Calculated properties

[PBEsol] monoclinic Bi2HgO4 (C2/m, no. 12): orientationally averaged effective hole mass (harmonic average) = 1.322 mₑ
[PBEsol] InAl7As7Sb (Cm) (remark: doubtful): orientationally averaged effective hole mass (harmonic average) = 0.229 mₑ
[PBEsol] tetragonal cadmium diarsenide (I4_122, no. 98), -0.8% biaxial strain in the (100) plane: calculated energy gap = 0.29 eV; vs experiment: unstrained CdAs2 (I4122): band gap = 1.0 eV (298 K)
[HSE06+D3] triclinic C10H8FNO2S (P-1, no. 2): average volume per atom = 10.4 Å³ per atom; vs experiment: volume = 10.51 Å³/atom (113 K, diffraction)
[MACE-MPA-0 (machine-learned potential)] hexagonal hafnium monoxide (P-62m, no. 189), -1% uniaxial strain along [11-20]: average volume per atom = 12.6 Å³ per atom
[HISS] rhombohedral Pt4GeTe5 (R-3m, no. 166), -2.4% biaxial strain in the (11-20) plane: calculated energy gap = 0.00 eV
[PET-MAD-S 1.6 (machine-learned potential)] monoclinic Al2Zn2Ti2Hf (C2/m, no. 12), +0.75% biaxial strain in the (001) plane: average volume per atom = 16.4 Å³ per atom
[HISS] tetragonal NiLaSi (I4_1md, no. 109): density of electronic states g(E) within roughly 0.2 eV on either side of the Fermi level = 0.507 states/eV per atom